We ran HLE17 on CoB (cobalt monoboride) (space group Pnma) ((001) plane strained biaxially by +0.8%) and found that its mean density of states in a window of roughly ±0.2 eV centred on EF is 0.218 states/eV per atom.
We ran HSE06 on cubic perovskite cesium cadmium chloride and found that its calculated minimum direct energy gap is 3.439 eV. In the lab, CsCdCl3 (P63/mmc) shows an optical gap of 4.75 eV (optical absorption).
When GaAl₄BAs₆ (space group Cm) is calculated with r²SCAN, the average volume per atom is 21.3 Å^3/atom.
When SnGe₅Si₂ (space group Pmm2) is calculated with GFN1-xTB (tight binding), the lowest optical phonon frequency at Γ (imaginary shown as negative) is 45.91 1/cm.
When YZnSn₂ (space group P4/nmm) ((001) plane strained biaxially by +0.5%) is calculated with r2SCAN+SOC, the calculated band-gap energy is 0.00 eV.
When In3GaP3As (space group R3m) is calculated with SevenNet-0 (machine-learned potential) (remark: without LO-TO splitting), the highest Γ-point phonon frequency is 333 1/cm.
When BaSrCa₂P₂O (space group I4mm) (+0.5% axial strain in the [001] direction) is calculated with MACE-MPA-0 (machine-learned potential), the lowest optical phonon frequency at Γ (imaginary shown as negative) is 75.44 1/cm.
When ScHfP₂ (space group R3̄m) is calculated with PBEsol, the bulk modulus B is 127 GPa.
We ran PBEsol on MgPt₅P (space group P4/mmm) and found that its calculated band-gap energy is 0.00 eV.
When Hg₅S₂Se₂Te (space group R3m) is calculated with vdW-DF-C09, the enthalpy of formation is -0.23 eV/atom.
We ran r²SCAN on Ba2SrCaS4 (space group P2/m) and found that its calculated minimum direct energy gap is 2.582 eV.
We ran r2SCAN+D3(BJ) on tetragonal barium titanate and found that its average volume per atom is 12.8 Å^3/atom. In experiments on it, the volume is 12.86 Å³/atom (diffraction).
We ran PET-OMat-S (machine-learned potential) on Zr2VIn (space group P4/mmm) and found that its polycrystalline shear modulus in the Voigt-Reuss-Hill approximation is 34.46 GPa, its E_VRH is 91.93 GPa, its elastic stiffness coefficient c11 is 120.8 GPa, its elastic stiffness coefficient c12 is 86.40 GPa, its elastic stiffness coefficient c13 is 76.33 GPa and its elastic stiffness coefficient c33 is 113.6 GPa.
When InBiS2 (space group C2/m) (at 8 GPa) is calculated with PBEsol, the lattice constant a is 16.15 Å, the unit-cell edge length b is 3.601 Å, the cell parameter along the c axis is 6.025 Å, the ρ_calc is 7.392 g/cc, the average distance from each atom to its closest neighbor is 2.564 Å and the shortest center-to-vertex distance in the S coordination polyhedron is 2.524 Å.
We ran PBEsol on Li₂ScTlS₂Se₂ (space group P1) (-1.5% axial strain in the [010] direction) and found that its average volume per atom is 24.4 Å^3/atom.
When Fr₃Cs₂HBr₄ (space group C2/m) is calculated with AM05 (remark: doubtful), the hole effective mass (harmonic mean over directions) is 2.706 m0.
When Ni₂SnO₄ (space group Fd3̄m) is calculated with LMBJ (remark: not the ground state), the highest spin moment of any atom is 1.799 Bohr magnetons.
When MnS (manganese sulfide) (space group Cmc2₁) (keeping the MnSe lattice) is calculated with HSE06, the magnetic moment per atom is 0.00 Bohr magnetons per atom.
We ran r²SCAN on Fe₂Mn₂Al (space group R3̄m) and found that its lowest optical phonon frequency at Γ (imaginary shown as negative) is 175.3 1/cm.
We ran rev-vdW-DF2 on Rb₂LiIrBr₆ (space group P3̄m1) and found that its average volume per atom is 29.8 Å^3/atom.
We ran r²SCAN on Rb₃OI (space group Pm3̄m) (remark: without LO-TO splitting) and found that its highest Γ-point phonon frequency is 165 1/cm.
When MoW₃N₄ (space group Amm2) is calculated with PBEsol (remark: without LO-TO splitting), the highest Γ-point phonon frequency is 586 1/cm.
We ran r²SCAN on Ca₄SOF₄ (space group C2/m) and found that its average O-site bond length (6 nearest neighbors) is 2.597 Å.
When Pb₂MgSSe₂ (space group Imm2) is calculated with r²SCAN, the lowest optical phonon frequency at Γ (imaginary shown as negative) is -34.04 1/cm, the orientationally averaged electronic relative permittivity εr,∞ is 11.16 and the n_avg (long-wavelength limit, mean over directions) is 3.341.
When double perovskite Ba₂InSbO₆ is calculated with PBEsol, the enthalpy of formation is -2.23 eV/atom.
We ran DSH on 3R-molybdenum disulfide (+1% axial strain in the [0001] direction) and found that its calculated band-gap energy is 1.53 eV.
We ran PBEsol on MgHgTe₂ (space group Pmn2₁) (remark: doubtful) and found that its low-frequency dielectric constant is 13.9.
We ran r2SCAN+SOC on Sr₂HfSe₄ (space group I4/mmm) and found that its average volume per atom is 29.4 Å^3/atom.
We ran HSE06 on AcZn₂PN₄ (space group I4̄2m) and found that its calculated band-gap energy is 2.70 eV.
When Li2CdI4 (space group P-42m) is calculated with PET-OMat-S (machine-learned potential), the average volume per atom is 38.5 Å^3/atom.
We ran PBEsol on Ga₃PSb₂ (space group P3m1) (under 2 GPa pressure) and found that its mean density of states in a window of roughly ±0.2 eV centred on EF is 0.045 states/eV per atom.
When Na₂PtSe₂ (space group Cmc2₁) is calculated with r²SCAN, the low-frequency dielectric constant is 11.9.